First-principles data

LaYIn2O6 (lanthanum yttrium indium oxide) (#156)
functional: HSE06
computed Eg (direct): 2.935 eV

hafnium silicate (HfSiO4) (#187), -3% biaxial strain in the (0001) plane
functional: PBEsol
ε⊥ (normal to the (0001) plane): 3.617 %

Mg3Zn5O8 (magnesium zinc oxide) (#6), +1% uniaxial strain along [001]
functional: LDA
longest O bond length in the first coordination shell: 1.973 Å
avg. transverse strain εT: -0.362 %

BePbN2 (beryllium lead nitride) (#187)
functional: PBE+D3(BJ)
volume: 14.4 A^3/atom

Sb2Te3, sheet
functional: HSE06
computed energy band gap: 0.99 eV

zinc-blende indium antimonide
functional: PBE
lattice constant a: 6.636 Å
density: 5.378 g/cc
average nearest-neighbour interatomic distance: 2.873 Å
shortest In nearest-neighbor distance: 2.873 Å
experiment: a = 6.48 Å (300 K), density = 5.77 g/cm³ (300 K)

Pd2Ni2GeSi3 (Pm)
functional: PBEsol
density: 7.463 g/cc
average nearest-neighbour interatomic distance: 2.332 Å
lattice constant a: 5.408 Å
unit-cell parameter b: 3.414 Å
unit-cell parameter c: 5.870 Å
conventional unit-cell parameter β: 90.38 °

HgZn3Se2Te2 (#156)
functional: PBE
remark: without LO-TO splitting
top zone-centre optical mode: 205 cm-1

HfZrCSe (#160), +2.4% biaxial strain in the (0001) plane, other dimensions held
functional: PBEsol
strain-induced change in total energy: 20.73 meV per atom
average in-plane stress (tensile positive): 8.385 GPa

CsCoGaF6 (cesium cobalt gallium fluoride) (#74)
functional: PBE+U
volume: 16.1 A^3/atom

SrTiO3 (Amm2)
functional: GW (G0W0@PBE)
computed Eg (direct): 3.885 eV
experiment: SrTiO3 (perovskite, Pm-3m): smallest direct gap = 3.75 eV (ellipsometry)

Li3CrS4 (lithium chromium sulfide) (#215)
functional: HSEsol
largest local magnetic moment (spin contribution): 1.280 μB

W-Mo compound WMo2 (#69), +2% biaxial strain in the (100) plane
functional: LDA
volume: 15.6 A^3/atom

GeBi2Te4, nanosheet
functional: PBEsol
remark: doubtful
VBM depth below vacuum: 5.21 eV

Ba2ScTaO6 (Pmm2), -2% biaxial strain in the (010) plane
functional: PBE
electron band mass: 0.44 mₑ

Al3InN4 (aluminum indium nitride) (#186), +3% biaxial strain in the (0001) plane
functional: PBE
computed Eg (direct): 2.320 eV

Li4SrSe2I2 (P4/mmm), -2% uniaxial strain along [110]
functional: RPBE
volume: 30.4 A^3/atom

InB6N7 (Fmm2)
functional: PBE+D3
volume: 10.3 A^3/atom

glaserite-type K3NaCr2O8, -3% uniaxial strain along [0001]
functional: PBE
lattice constant a: 5.986 Å
unit-cell parameter c: 7.396 Å
density: 2.693 g/cc
average nearest-neighbour interatomic distance: 1.924 Å
smallest first-neighbour distance of sodium: 2.388 Å
longest Na bond length in the first coordination shell: 2.388 Å
experiment: unstrained K3NaCr2O8 (hexagonal, P-3m1): density = 2.767 g/cm³; unstrained K3NaCr2O8 (P-3m1): a = 5.858, c = 7.523 Å (diffraction)

CdI2-type rhodium ditelluride, +1.2% biaxial strain in the (0001) plane
functional: r2SCAN+rVV10
volume: 24.4 A^3/atom
experiment: unstrained RhTe2 (Pa-3): volume = 22.27 Å³/atom (diffraction)

Ba2Li2CS (#187)
functional: r2SCAN+rVV10
computed energy band gap: 0.67 eV

Sr2InTaO6 (strontium indium tantalum oxide) (#87)
functional: LAK
remark: doubtful: it includes the strain energy of another functional's geometry
formation energy: -3.06 eV per atom

Cs3CoGe2O7 (#15)
functional: PBE+U
formation energy: -1.98 eV per atom

Pt-Mn-Ga compound Pt2MnGa (#225)
functional: RPBE
volume: 15.4 A^3/atom

Ca2BiCl (P3m1)
functional: PBEsol
remark: doubtful
one-third of the trace of the high-frequency dielectric tensor: 6.296
long-wavelength index of refraction (isotropic average): 2.509

Mn-Fe compound MnFe3 (#25)
functional: PET-OMat-S (machine-learned potential)
frequency of the lowest Γ-point optical mode (negative values denote imaginary frequencies): 159.6 cm-1

ZrF (R-3m)
functional: optB88-vdW
average Fermi velocity: 2.405 10⁵ m/s

InGaSbAs (#156)
functional: HSE06+D3(BJ)
remark: doubtful: the step to a band edge, which was taken from another method's bands, may not hold here
computed energy band gap: 0.00 eV

SnGeP2 (#122)
functional: PBEsol
formation energy: 0.13 eV per atom

Sr2TiPbO6 (strontium titanium lead oxide) (#123)
functional: PBEsol
frequency of the lowest Γ-point optical mode (negative values denote imaginary frequencies): -229.6 cm-1

1T-HfSe2 (P-3m1)
functional: B3PW91
computed Eg (direct): 2.570 eV
experiment: smallest direct gap = 2.02 eV (1T, reflectivity)

MgCd2O3 (magnesium cadmium oxide) (#164), +1% biaxial strain in the (0001) plane
functional: HSE06@PBE
computed energy band gap: 1.80 eV